Calculated properties

ordered Sr0.8Ba0.2S (space group #139) | WC (remark: doubtful: it includes the strain energy of another functional's geometry) | formation energy: -2.2 eV/atom
Al2BPAs2 (space group #156) | PBEsol on HSE06 bands with spin–orbit coupling | electron mobility (directional average, 300 K): 704.8 cm²/Vs | ab-plane electron mobility μ_e at room temperature: 942.6 cm²/Vs | 300 K electron mobility along the crystallographic c-axis: 229.1 cm²/Vs | 300 K electron mobility averaged within the strain plane: 942.6 cm²/Vs | 300 K electron mobility, perpendicular to the plane of strain: 229.1 cm²/Vs | directionally averaged hole mobility at room temperature: 371.6 cm²/Vs
HfPbGe2O8 (space group #35) | PBEsol | bulk modulus K: 194 GPa
Nb3In (space group Cmmm) | PET-OMat-S (machine-learned potential) | mean atomic volume: 19 Å³ per atom; vs experimental value: Nb3In (Pm-3n): volume 18.64 Å³/atom (diffraction)
BaMg2Cu2 (space group #139) | PBEsol | density of states within about 0.2 eV of the Fermi energy: 0.555 states/eV per atom | G_VRH: 17.72 GPa | Hill-averaged Young's modulus: 46.60 GPa | elastic stiffness coefficient c11: 58.82 GPa | elastic stiffness coefficient c12: 32.19 GPa | elastic stiffness coefficient c13: 32.97 GPa
MgLa (space group #129) | LDA | density of states within about 0.2 eV of the Fermi energy: 1.165 states/eV per atom
BeZnGeSiAs4 (space group #82) | HSE12 | calculated minimum direct band gap: 2.036 eV
Ca4SnTe5 (space group #139) | MACE-MPA-0 (machine-learned potential) | mean atomic volume: 33 Å³ per atom
YScAu2O6 (space group #10) | PBEsol | calculated band-gap energy: 0.3 eV
AlAsO4 (space group #13) | HSE06 | electron band mass: 0.38 m_0
HfZr4Ga (space group #123) | r²SCAN | bulk resistivity at room temperature: 57 μΩ-cm
Mo2Ru3 (space group #139) | AM05 (remark: doubtful: it includes the strain energy of another functional's geometry) | formation energy: 0.3 eV/atom